Calculated properties

| formula | symmetry | functional | Poisson's ratio (Hill average) | longitudinal speed of sound in a polycrystal [km/s] | transverse speed of sound in a polycrystal [km/s] | elastic Debye temperature [K] | lab value |
|---|---|---|---|---|---|---|---|
| rock-salt TiN | Fm-3m | DFT (PBEsol) | 0.241 | 10.00 | 5.839 | 917.2 | Poisson's ratio = 0.25, longitudinal speed of sound = 9.4 km/s (Brillouin scattering), transverse speed of sound = 5.72 km/s (Brillouin scattering), Debye temperature = 636 K (B1, calorimetric, computed per mole of metal atoms only, low-temperature specific heat) |
| diamond-cubic germanium | Fd-3m | DFT (PBEsol) | 0.217 | 5.017 | 3.015 | 349.1 | Poisson's ratio = 0.28, longitudinal speed of sound = 5400 m/s, transverse speed of sound = 3.1 km/s (293 K), Debye temperature = 360 K (diamond type) |
| B1 sodium bromide | - | DFT (PBE) | 0.252 | 3.343 | 1.924 | 211.3 | Poisson's ratio = 0.26 (cubic, 293 K, polycrystal average from single-crystal data), longitudinal speed of sound = 3.33 km/s (NaCl structure, polycrystal, derived from elastic constants and density, VRH average), transverse speed of sound = 1.912 km/s (rock salt, 300 K, Hill average of single-crystal elastic constants, ultrasonic pulse), Debye temperature = 225 K (from elastic constants at 4.2 K) |